Computed values

Q: What does DFT-PBE give for magnesite (MgCO3)?
A: The cell volume per atom is 9.6 Å3/atom.
Experiment gives it a volume of 9.31 Å³/atom (297 K, diffraction).

Task: estimate the EAM (force field) result for PtAg [No. 123].
Answer: cell volume per atom 15.3 Å3/atom

Task: estimate the DFT-PBE result for Cd3HgS2Se2 [Pm].
Answer: cell volume per atom 28.2 Å3/atom

Task: estimate the PET-MAD-S 1.6 (machine-learned potential) result for Na6ZnTl2 [No. 12] (remark: doubtful).
Answer: cell volume per atom 28.7 Å3/atom

Q: What does DFT-PBEsol give for Hf5As5O2 [No. 12]?
A: The cell volume per atom is 16.7 Å3/atom.

Q: What does optB88-vdW give for PtSn3S5Se3 [Pm]?
A: The cell volume per atom is 23.7 Å3/atom.

Task: estimate the rigid-ion Morse (force field) result for BaSrTi2O6 [Amm2] (+3% biaxial strain in the (001) plane) (remark: doubtful).
Answer: cell volume per atom 13.0 Å3/atom

Task: estimate the DFT-PBEsol result for SrVN2 [P4/nmm] (at 20 GPa).
Answer: cell volume per atom 12.0 Å3/atom

Task: estimate the SevenNet-l3i5+D3(BJ) (machine-learned potential) result for HgCdSeTe [No. 160].
Answer: cell volume per atom 32.0 Å3/atom

Q: What does DFT-PBEsol give for KSbO3 [No. 62] (+1.2% (100) biaxial strain)?
A: The cell volume per atom is 12.9 Å3/atom.
In experiments on unstrained KSbO3 (R-3), the volume is 15.11 Å³/atom (diffraction).

Q: What does MACE-MPA-0 (machine-learned potential) give for NaAg4Br5 [No. 12] (+0.8% (001) biaxial strain)?
A: The cell volume per atom is 25.7 Å3/atom.

Q: What does WC give for delafossite CuScO2 [No. 166]?
A: The cell volume per atom is 12.5 Å3/atom.
When CuScO2 (R-3m) is measured, the volume is 12.75 Å³/atom (diffraction).

Q: What does DFT (LDA) give for CdZnS2 [No. 156]?
A: The cell volume per atom is 21.4 Å3/atom.

Task: estimate the DFT-PBE result for PtSn3P2 [No. 1].
Answer: cell volume per atom 23.9 Å3/atom

Q: What does MACE-MPA-0 (machine-learned potential) give for rock salt YP [No. 225]?
A: The cell volume per atom is 22.8 Å3/atom.
Experiment gives it a volume of 22.69 Å³/atom (diffraction).

Task: estimate the r2SCAN+rVV10 result for HfSeS [No. 164].
Answer: cell volume per atom 23.8 Å3/atom